Calculated properties

TaMn3 (space group P3m1) | DFT (r2SCAN) | largest spin moment within a sphere: 3.74 μB
Cs2CoAt4 (space group P21/m, no. 11) | r2SCAN+rVV10 | largest spin moment within a sphere: 2.43 μB
La4FeSb2Se10 (space group Pbcm) | r2SCAN+rVV10 | largest spin moment within a sphere: 3.24 μB | best other order less best altermagnet: -15 meV per magnetic atom
AgNiP4O12 (space group C2/c) | r2SCAN+U | largest spin moment within a sphere: 1.74 μB | best other order less best altermagnet: -2.0 meV per magnetic atom
RbK2NpS4 (space group P2/m) | r2SCAN+rVV10 | largest spin moment within a sphere: 2.37 μB
ScHfIn2 (space group P4/mmm, no. 123) | DFT (r2SCAN) | largest spin moment within a sphere: 0.45 μB
TlWOCl4 (space group C2/m, no. 12) | r2SCAN+U+rVV10 | largest spin moment within a sphere: 0.42 μB
V2Pd9Bi (space group P4/mmm, no. 123) | DFT (r2SCAN) | largest spin moment within a sphere: 1.93 μB
Cr2UO6 (space group P-31m) | r2SCAN+U | largest spin moment within a sphere: 2.36 μB
Li2MnSnBr6 (space group R3) | r2SCAN+U+rVV10 | largest spin moment within a sphere: 4.55 μB
Mn2CoGe (space group Imm2, no. 44) | DFT (r2SCAN) | largest spin moment within a sphere: 3.50 μB
FeNi5As (space group P4/mmm, no. 123) | DFT (r2SCAN) | largest spin moment within a sphere: 3.32 μB
Zr2CoBi (space group P21/m) | DFT (r2SCAN) | largest spin moment within a sphere: 1.19 μB
BiRuO4 (space group Cmcm, no. 63) | DFT (r2SCAN) | largest spin moment within a sphere: 1.13 μB
TlSr2Cu2AmO7 (space group Pmm2) | r2SCAN+U | largest spin moment within a sphere: 5.43 μB
Sr6RhRu2O12 (space group C2/m, no. 12) | DFT (r2SCAN) | largest spin moment within a sphere: 1.16 μB
NaSrCrH6 (space group F-43m, no. 216) | DFT (r2SCAN) | largest spin moment within a sphere: 2.04 μB
BaGaWO5 (space group C2/c) | r2SCAN+U | largest spin moment within a sphere: 0.46 μB | best other order less best altermagnet: -26 meV per magnetic atom
NbCoRh (space group Ima2, no. 46) | DFT (r2SCAN) | largest spin moment within a sphere: 1.22 μB | best other order less best altermagnet: -48 meV per magnetic atom
CoCrTe4 (space group P2/m, no. 10) | r2SCAN+rVV10 | largest spin moment within a sphere: 2.98 μB
Sc6Mn2Sn (space group Immm, no. 71) | DFT (r2SCAN) | largest spin moment within a sphere: 3.21 μB
Sr4CoRuO8 (space group Cmmm) | r2SCAN+U | largest spin moment within a sphere: 2.98 μB
BaAgMgF7 (space group P21/c, no. 14) | DFT (r2SCAN) | largest spin moment within a sphere: 0.95 μB | best other order less best altermagnet: -4.3 meV per magnetic atom
KMnP (space group P4/nmm, no. 129) | r2SCAN+rVV10 | largest spin moment within a sphere: 3.88 μB [experiment: ordered moment = 3.96 μB (powder, for Mn, 12 K, neutron diffraction)]